SrCaSi (P-62m, #189) by GAM -> average volume per atom 30.5 Å³/atom; vs observed: SrCaSi (Pnma): volume 30.63 Å³/atom (diffraction)
CaIn2Ge2 (P-3m1, #164), calcium-site sodium (Na_Ca), 1/6 substitution by PBEsol -> density of states within about 0.4 eV of the Fermi energy 0.172 states/eV per atom
Li2MnSnSe4 (I-4, #82), neutral selenium-site vacancy (V_Se), 32-site supercell by DD-r2SCANH -> calculated largest eigenvalue gap in the neighborhood of the Fermi level 2.493 eV, calculated HOMO-LUMO gap 2.493 eV, net magnetic moment of the simulation cell (spin only) 0.000 μ_B, largest on-site spin moment 4.538 μ_B; vs observed: undoped Li2MnSnSe4 (orthorhombic): band gap 2.03 eV
InLaGa (P-62m, #189) by SCAN -> density of states within about 0.4 eV of the Fermi energy 0.530 states/eV per atom
Zr2WTiTe8 (P-1), Ta substituting for Zr, 1 in 6 by rVV10 -> density of states within about 0.4 eV of the Fermi energy 0.545 states/eV per atom
RhIn4 (P2/m, #10), neutral indium interstitial (In_i), In-rich environment, 30 atoms per supercell by PET-OMat-S (machine-learned potential) -> formation energy 0.09 eV
VIr3 (Pm-3m, #221) by optB88-vdW -> density of states within about 0.4 eV of the Fermi energy 0.671 states/eV per atom
ThCr2Si2-type RbCo2Se2 by r2SCAN+rVV10 -> magnetic moment per atom 0.99 μB per atom
FeCuO (P4/nmm, #129) by HSE06 (remark: not the ground state) -> magnetic moment per atom 1.34 μB per atom
MgCu6Zn6 (P6/mmm, #191), (10-11) face, 7.6 Å slab by r2SCAN -> density of states within about 0.2 eV of the Fermi energy 0.354 states/eV per atom
Ba2LaNbO6 (I4/m, #87), neutral oxygen-site vacancy (V_O) (6-fold site), supercell size: 40 atoms, reference: pure elements by SevenNet-l3i5 (machine-learned potential) -> formation energy 5.18 eV
Ag3AsS4 (Pmn2_1, #31), arsenic-site zinc (Zn_As), 1/4 substitution by LDA -> calculated largest eigenvalue gap in the neighborhood of the Fermi level 0.292 eV, calculated HOMO-LUMO gap 0.000 eV